Computed values

With DFT-PBEsol, we obtain for sulvanite-type copper tantalum sulfide a density of 5.177 g/cm³, a mean distance to the nearest neighbour of 2.316 Å, a lattice constant a of 5.432 Å and a mean distance from the Ta site to its 4 nearest neighbours of 2.304 Å. In the lab, it shows a = 5.514 Å (powder).

With MACE-MPA-0 (machine-learned potential), we obtain for Hf2Ti2NbN5 (Imm2, No. 44) a lowest optical phonon at the zone centre (negative if imaginary) of 77.32 cm⁻¹.

With vdW-DF2, we obtain for Mg2Zn3O5 (R3m) (at 8 GPa) a hole mass (harmonic mean over directions) of 0.872 m_e.

With CHGNet 0.3.0 (machine-learned potential), we obtain for HfWO5 (I4mm, No. 107) (remark: without LO-TO splitting) a highest zone-center phonon frequency of 1001 cm⁻¹.